orthorhombic Er3AsS2 [Immm, orthorhombic] by r2SCAN -> mean atomic volume 21.4 Å³ per atom
tetragonal GdB2C2 [P4/mbm, tetragonal] by r2SCAN -> mean atomic volume 10.5 Å³ per atom
monoclinic Sc3In2Se6 [C2/m, monoclinic] by r²SCAN+rVV10 -> mean atomic volume 25.2 Å³ per atom
rock-salt KCl [Fm-3m] by r²SCAN+rVV10 -> mean atomic volume 30.3 Å³ per atom [measured: volume = 31.15 Å³/atom (diffraction)]
orthorhombic Y3Cu4Si4 [Immm, orthorhombic] by r2SCAN -> mean atomic volume 16.7 Å³ per atom
triclinic Ca4MgAl2Si3O14 [P1, triclinic] by r2SCAN -> mean atomic volume 12.6 Å³ per atom
monoclinic InAsTe3 [P21/c, monoclinic] by r2SCAN -> mean atomic volume 34.9 Å³ per atom
Pd3Ag [Cmmm] by r2SCAN -> mean atomic volume 15.4 Å³ per atom
L12 Ni3Ge [Pm-3m, cubic] by r²SCAN+rVV10 -> mean atomic volume 10.9 Å³ per atom
rhombohedral Ba3Sc4O9 [R-3m, rhombohedral] by r2SCAN -> mean atomic volume 14.4 Å³ per atom
tetragonal Ta5Se4 [I4/m, tetragonal] by r2SCAN -> mean atomic volume 18.5 Å³ per atom
LiBe2GaTe4 [I-42m] by r2SCAN -> mean atomic volume 25.8 Å³ per atom
rhombohedral Na12LiIn6 [R-3, rhombohedral] by r²SCAN+rVV10 -> mean atomic volume 27.8 Å³ per atom
CuSnIrS4 [Imma] by r²SCAN+rVV10 -> mean atomic volume 18.6 Å³ per atom
hexagonal Hf4C3Sb [P63/mmc, hexagonal] by r²SCAN+rVV10 -> mean atomic volume 14.7 Å³ per atom
tetragonal rubidium azide [P4/mmm, tetragonal] by r²SCANh -> mean atomic volume 19.5 Å³ per atom
trigonal MgZrN2 [P3m1, trigonal] by HSE06 -> mean atomic volume 12.6 Å³ per atom
cubic Hf6Rh7Ga16 [Fm-3m, cubic] by r2SCAN -> mean atomic volume 15.8 Å³ per atom
rhombohedral Cr8Tc [R-3, rhombohedral] by r2SCAN -> mean atomic volume 12.9 Å³ per atom
tetragonal LiAgO [I4/mmm, tetragonal] by r2SCAN -> mean atomic volume 13.2 Å³ per atom
monoclinic indium antimonate [P21/c, monoclinic], nonmagnetic calculation by r2SCAN -> mean atomic volume 12.2 Å³ per atom
monoclinic Ca3Ga2N4 [C2/c, monoclinic] by r2SCAN -> mean atomic volume 13.6 Å³ per atom
La2Al17 [R-3m] by r2SCAN -> mean atomic volume 18.4 Å³ per atom
hexagonal TiVSnC [P63mc, hexagonal] by r²SCAN+rVV10 -> mean atomic volume 14.1 Å³ per atom
tetragonal dihafnium silicide [I4/mcm, tetragonal] by PBEsol -> mean atomic volume 18.2 Å³ per atom
chalcopyrite magnesium silicon arsenide by r²SCANh -> mean atomic volume 23.2 Å³ per atom
orthorhombic Ti3GeO8 [Cmmm, orthorhombic] by r²SCANh -> mean atomic volume 10.0 Å³ per atom
rhombohedral Sn2Te5 [R-3m, rhombohedral] by r2SCAN -> mean atomic volume 33.8 Å³ per atom
cubic Fe13Co3 [Pm-3m, cubic] by r2SCAN -> mean atomic volume 11.5 Å³ per atom
trigonal Sn2Sb2Te4S [P-3m1, trigonal] by r²SCAN+rVV10 -> mean atomic volume 30.6 Å³ per atom
orthorhombic Pm2Se3 [Pnma, orthorhombic] by r2SCAN -> mean atomic volume 26.4 Å³ per atom
LiNbO3-type FeInO3 by r2SCAN -> mean atomic volume 11.3 Å³ per atom [measured: FeInO3 (P63/mmc): volume = 11.67 Å³/atom (296 K, diffraction)]